GaS (R$\bar{3}$m), isolated sheet, 1 layer | PBE+D4 | ionization potential 6.24 eV [observed: GaS (P63/mmc): ionisation energy = 6.5 eV (ultraviolet photoemission in ultrahigh vacuum)]
wurtzite ZnO (P63mc), (10-10) surface, 5.7 Å film | vdW-DF-cx | ionization potential 5.98 eV [observed: ionisation energy = 7.82 eV ((10-10) face)]